RbNbO3 (rubidium niobate) (P4mm, #99) by SevenNet-l3i5+D3(BJ) (machine-learned potential) → cell volume per atom 16.7 A^3/atom; vs experimental value: RbNbO3 (P-1): volume = 17.27 Å³/atom (diffraction)